Calculated properties

compound	space group	case	functional	remark	volume per atom [Å^3/atom]	experiment
NbAs	I4<sub>1</sub>md	-	PBEsol	-	17	volume 17.39 Å³/atom (diffraction)
Al<sub>2</sub>BiLaO<sub>6</sub>	R32	at 7.5 GPa	PET-OMat-S (machine-learned potential)	-	11	-
MoP	P-6m2	-	rSCAN	-	14	volume 14.35 Å³/atom (diffraction)
WMoO6	P4/nmm	-	PBEsol	-	14	-
Ti<sub>3</sub>WC<sub>4</sub>	R-3m	-	PET-OMat-S (machine-learned potential)	-	10	-
Mn2NF	R-3m	-	PBEsol	not the ground state	10	-
cubic perovskite MgRbF<sub>3</sub>	-	-	LDA+U	-	13	-
In	C2/m	-	RPBE	-	29	In (I4/mmm): volume 26.14 Å³/atom (diffraction)
NiFeB<sub>2</sub>	I-4m2	-	PET-OMat-S (machine-learned potential)	-	8	-
ordered Si<sub>2.5</sub>Ge<sub>0.5</sub>Sb<sub>4</sub>	Pm	uniaxial [100] strain of +3%	PBEsol	-	32	-
Ca2ZrPtO6	C2/m	-	PBE	-	12	-
Sc2InAlN4	Cmmm	-1% uniaxial strain along [100]	PBE	-	11	-
CrCuO<sub>2</sub>	C2/m	at 10 GPa	MACE-MPA-0 (machine-learned potential)	doubtful: it relaxed to a cell whose proportions differ from the given one's by over 8%	11	CrCuO2 (R-3m) at ambient pressure: volume 10.91 Å³/atom (diffraction)
TaHfC<sub>2</sub>	P4/mmm	-	PET-MAD-S 1.6 (machine-learned potential)	-	12	-
Zn<sub>3</sub>SSe<sub>2</sub>	I-4m2	uniaxial [001] strain of -1%	Stillinger-Weber (force field)	-	22	-
BiNiPbO5	C2/m	-	PBE+U	-	14	-